First-principles data

Formula	Space group	Functional	Remark	Result	measured
TlAg2Se2 (thallium silver selenide)	I4/mmm	r2SCAN	-	density ρ 7.83 g/cm³; formation energy with respect to competing phases 43 meV/atom; density of states at the Fermi energy 0.67 per eV per atom	-
ordered AlSb0.5P0.5	P-4m2	HSE06	-	calculated energy band gap 1.2 eV	-
strontium nitride chloride	R-3m	r2SCAN	-	volume 23 Å³/atom	volume = 22.81 Å³/atom (diffraction)
Fe5Co9NiSi5 (iron cobalt nickel silicide)	P2_1	r2SCAN	the magnetic order is undecided	magnetic moment per atom 1.4 Bohr magnetons per atom	-